DFT results

When Ti(CO3)2 (P21/c) is calculated with HSE, the computed bandgap energy is 3.47 eV.
We ran HSE on ZnMnSnO4 (P4122) and found that its computed bandgap energy is 2.59 eV.
We ran HSE on tetragonal barium metatitanate and found that its computed bandgap energy is 3.37 eV. As measured, it has a band gap of 3.3 eV (n-type).
When Ta2O2(Se2O5)(SeO3)2 (Pc) is calculated with DD-r2SCANH with spin-orbit coupling, the computed bandgap energy is 4.93 eV.
When Cs2SnO2 (P-1) is calculated with HSE, the computed bandgap energy is 2.30 eV.
When Cu2ZnIn2Se5 (C2221) is calculated with HSE, the computed bandgap energy is 1.02 eV.
When YAlC (Cmcm) is calculated with optB86b-vdW, the computed bandgap energy is 0.00 eV.
We ran r2SCAN+rVV10 on strontium yttrium niobate (Fm-3m) and found that its computed bandgap energy is 3.55 eV. As measured, Sr2YNbO6 (P21/c) has a band gap of 3.9 eV (powder, diffuse reflectance).